## Cd6SnSiNF (F-43m, No. 216)
HISS results
remark: without LO-TO splitting
highest optical phonon frequency at Γ: 373 1/cm

## ZrPo (P63/mmc)
MS1 results
D(E) averaged from about 0.2 eV below to about 0.2 eV above EF: 0.306 states/eV per atom

## Cd5ZnS3Se3 (P3m1, No. 156), (10-10) plane strained biaxially by -2.25%
r²SCAN results
computed direct band gap: 1.157 eV

## Ti5Al (Cmmm, No. 65), (001) plane strained biaxially by -1.6%
v2-sregTM results
remark: doubtful: the average over energy may be far from the value at the Fermi level itself, and can even change the other way
D(E) averaged from about 0.2 eV below to about 0.2 eV above EF: 1.258 states/eV per atom

## Na2AgAuTe2 (P-6m2)
r²SCAN results
E_form: -0.6 eV per atom

## IrGe (P63mc)
PBEsol results
D(E) averaged from about 0.2 eV below to about 0.2 eV above EF: 0.547 states/eV per atom
average vF: 5.648 10⁵ m/s
total energy with respect to the Pnma structure: 653.8 meV atom⁻¹

## hexagonal chromium heminitride
LDA results
D(E) averaged from about 0.2 eV below to about 0.2 eV above EF: 1.035 states/eV per atom

## Mo3Pt3Co2 (Pmm2, No. 25), sheared by +4.5% between the [001] and [100] axes
PBEsol results
net spin moment: 0.4 μ_B/atom

## trirutile cobalt(II) tantalate
PBE0 results
maximum site-projected spin moment: 2.729 μB

## fcc elemental tantalum
TPSS results
D(E) averaged from about 0.2 eV below to about 0.2 eV above EF: 1.226 states/eV per atom
average vF: 5.532 10⁵ m/s

## rock-salt SnS (Fm-3m)
r²SCAN results
computed band gap: 0.0 eV
experiment: SnS (Pnma): band gap = 1.01 eV (powder, diffuse reflectance spectroscopy)

## InSb4Al2N7 (R3m, No. 160)
MS1 results
D(E) averaged from about 0.4 eV below to about 0.4 eV above EF: 0.263 states/eV per atom